Within DFT-r2SCAN, SrMg4Au (space group Pmma) is found to have a volume per atom of 25.6 A^3/atom. C12H8F2N2O2 (space group #2) was studied in r2SCAN+rVV10, where its volume per atom equals 9.6 A^3/atom. SrMg4Pt (space group Pmma) was studied in DFT-r2SCAN, where its volume per atom equals 24.8 A^3/atom. Cd2CuF6 (space group #136) was studied in r2SCAN+U, where its volume per atom equals 13.8 A^3/atom. PtRh2Mg8 (space group #12) was studied in DFT-r2SCAN, where its volume per atom equals 17.4 A^3/atom. When GaAuCa (Pnma) is measured, the volume is 21.31 Å³/atom (diffraction). GaAuCa (space group #62) was studied in DFT-r2SCAN, where its volume per atom equals 21.2 A^3/atom. Within DFT-r2SCAN, In3Ni8Sc (space group #156) is found to have a volume per atom of 13.5 A^3/atom. MgSr2F6 (space group #14) was studied in DFT-r2SCAN, where its volume per atom equals 14.8 A^3/atom. NpPbAg2Br8 (space group #2) was studied in r2SCAN+rVV10, where its volume per atom equals 31.5 A^3/atom. When C7H5N (C2/c) is measured, the volume is 10.70 Å³/atom (193 K, diffraction). C7H5N (space group #15) was studied in r2SCAN+rVV10, where its volume per atom equals 9.9 A^3/atom. Within DFT-r2SCAN, Zn6PdSc2 (space group #12) is found to have a volume per atom of 16.2 A^3/atom. Within DFT-r2SCAN, In5Ti2 (space group #127) is found to have a volume per atom of 21.6 A^3/atom. Within DFT-r2SCAN, MoYGe3 (space group #194) is found to have a volume per atom of 18.9 A^3/atom. Within r2SCAN+rVV10, Tl3TaSe2S2 (space group Fmm2) is found to have a volume per atom of 29.3 A^3/atom. Within r2SCAN+U, V2TaMgO6 (space group #1) is found to have a volume per atom of 10.8 A^3/atom. Within DFT-r2SCAN, Y2CeLi3S6 (space group #12) is found to have a volume per atom of 21.2 A^3/atom. Within DFT-r2SCAN, Sn2PdCa2 (space group #127) is found to have a volume per atom of 25.5 A^3/atom. CaHgF6 (space group R-3) was studied in DFT-r2SCAN, where its volume per atom equals 15.4 A^3/atom. PtPd4Sc5 (space group #123) was studied in DFT-r2SCAN, where its volume per atom equals 17.9 A^3/atom. Within r2SCAN+rVV10, Lu2Cs2Sb2S (space group #139) is found to have a volume per atom of 35.8 A^3/atom. Within r2SCAN+rVV10, U2PaRb2S6 (space group #12) is found to have a volume per atom of 30.5 A^3/atom. Within DFT-r2SCAN, ZrTiPt6 (space group P4/mmm) is found to have a volume per atom of 15.7 A^3/atom. Within DFT-r2SCAN, CuS3O9 (space group #9) is found to have a volume per atom of 13.6 A^3/atom. Mo2W3Ta3 (space group #71) was studied in DFT-r2SCAN, where its volume per atom equals 16.5 A^3/atom. Within DFT-r2SCAN, Au4Ba7O (space group #12) is found to have a volume per atom of 36.6 A^3/atom. Within DFT-r2SCAN, La5YN4 (space group C2/m) is found to have a volume per atom of 21.7 A^3/atom. Within DFT-r2SCAN, KRb3As2O5 (space group #8) is found to have a volume per atom of 20.9 A^3/atom. Ru4FeZr5 (space group #123) was studied in DFT-r2SCAN, where its volume per atom equals 17.1 A^3/atom. Within DFT-r2SCAN, Sc6Ge2PS3 (space group C2/m) is found to have a volume per atom of 19.1 A^3/atom. Within r2SCAN+rVV10, PbTl2NaBr5 (space group #36) is found to have a volume per atom of 32.6 A^3/atom. Within r2SCAN+rVV10, Fr2TlSbI6 (space group Fm-3m) is found to have a volume per atom of 48.1 A^3/atom. Within DFT-r2SCAN, IrCeLiH6 (space group #216) is found to have a volume per atom of 10.3 A^3/atom.